Calculated properties

crystal & space group & case & method & remark & result & expt. \\
\hline
tetragonal Cs2KZrOH5 & I4mm & under uniaxial strain of -1% in the [100] direction & DD-RSH-CAM+SOC & - & calculated lowest direct band-gap energy E_dir 5.339 eV & - \\
tetragonal FrNaHgS2 & I-4m2 & - & GGA-PBEsol & - & bulk modulus B_0 24 GPa & - \\
tetragonal ordered Sc0.875Ga0.125N & I4/mmm & - & HSE & - & calculated electronic band gap 1.16 eV & - \\
rhombohedral magnesium carbodiimide (MgCN2) & R-3m & shear strain of +0.75% between the [11-20] and [1-100] directions & GGA-PBEsol & - & energy relative to the unstrained structure 0.097 meV atom⁻¹; shear stress τ 0.383 GPa & - \\
tetragonal BaAgGa3 & I4mm & +1.6% (001) biaxial strain & r²SCAN & - & unit-cell parameter a 4.609 angstrom; unit-cell parameter c 11.01 angstrom; density ρ 6.450 g cm⁻³; mean nearest-neighbour (NN) spacing 2.851 angstrom; shortest Ag–X distance (X in the first shell) 2.684 angstrom; longest Ag bond length in the first coordination shell 2.698 angstrom & - \\
In2Ga2AsSb2P & Pm & - & GGA-PBEsol & - & bulk modulus B_0 55 GPa & - \\
monoclinic CaInAlCl4F2 & C2 & - & HSE & doubtful & m_e* 0.67 m_0 & - \\
BrF5 & Cmc21 & - & HISS & - & calculated electronic band gap 6.06 eV & - \\
monoclinic TaNb3C2Se4 & Cm & - & rVV10 & - & bulk modulus B_0 67 GPa & - \\
tetragonal AuFeI4 & I-4 & - & GGA-PBEsol & not the ground state & wavenumber of the lowest-lying optical phonon at the Brillouin zone centre (negative if imaginary) 26.89 cm⁻¹ & - \\
cubic dimagnesium iron hexahydride (Mg2FeH6) & Fm-3m & under an applied pressure of 10 GPa & GGA-PBEsol & - & ν_H 0.228; longitudinal sound velocity v_l (polycrystalline) 8.490 km s⁻¹; polycrystalline transverse sound velocity 5.037 km s⁻¹; θ_D from elastic constants 894.2 K & - \\
tetragonal LaNiAs & I4_1md & - & LDA (VWN) & - & density of states within about 0.2 eV of the Fermi energy 0.561 states/eV per atom & - \\
MgNi2AuN & P4/mmm & - & WC & - & density of states within about 0.4 eV of the Fermi energy 0.666 states/eV per atom & - \\
trigonal ZrTiSe2Te2 & P3m1 & +1% axial strain along [11-20] at fixed cross-section & r2SCAN+D3(BJ) & - & mean nearest-neighbour (NN) spacing 2.688 angstrom; shortest Te–X distance (X in the first shell) 2.806 angstrom; longest Te bond length in the first coordination shell 2.899 angstrom & - \\
rhombohedral CoPtH6 & R-3 & - & r²SCAN & - & wavenumber of the lowest-lying optical phonon at the Brillouin zone centre (negative if imaginary) 168.9 cm⁻¹ & - \\
orthorhombic Pt5Au & Cmmm & - & HISS+SOC & - & mean atomic volume 15.4 Å³/atom & - \\
tetragonal Al2S2Te & I4_1md & - & HSE & - & enthalpy of formation -1.00 eV atom⁻¹ & - \\
Ta2Ge3 & I4/mmm & - & PET-OMat-S (machine-learned potential) & without LO-TO splitting & maximum zone-center phonon frequency (no LO-TO splitting) 203 cm⁻¹ & - \\
CaAl2ZrO6 & R3 & - & r²SCAN & - & density ρ 4.610 g cm⁻³; mean nearest-neighbour (NN) spacing 1.937 angstrom; unit-cell parameter a 5.186 angstrom; unit-cell parameter c 13.05 angstrom; mean distance d_avg of the 6 nearest atoms from the Al site 1.912 angstrom & - \\
hexagonal Ti4C2PSe & P-6m2 & - & LDA & - & density of states within about 0.2 eV of the Fermi energy 0.425 states/eV per atom & - \\
hexagonal Ta2P3 & P-6m2 & constrained to the Mo2P3 lattice & r²SCAN & - & wavenumber of the lowest-lying optical phonon at the Brillouin zone centre (negative if imaginary) 115.3 cm⁻¹ & - \\
orthorhombic Zr2NbCo2 & Immm & - & GGA-PBEsol & - & unit-cell parameter a 3.781 angstrom; unit-cell edge length b 5.294 angstrom; unit-cell parameter c 8.209 angstrom; density ρ 7.948 g cm⁻³; mean nearest-neighbour (NN) spacing 2.538 angstrom & - \\
orthorhombic Ca3SiO & Imma & +2% (001) biaxial strain & r2SCAN+D3(BJ) & - & mean atomic volume 21.0 Å³/atom & unstrained Ca3SiO (Pnma): volume 20.98 Å³/atom (diffraction) \\
rhombohedral WCu5 & R32 & - & LDA & - & density of states within about 0.2 eV of the Fermi energy 0.899 states/eV per atom; highest spin magnetic moment among all atomic sites 0.000 Bohr magnetons & - \\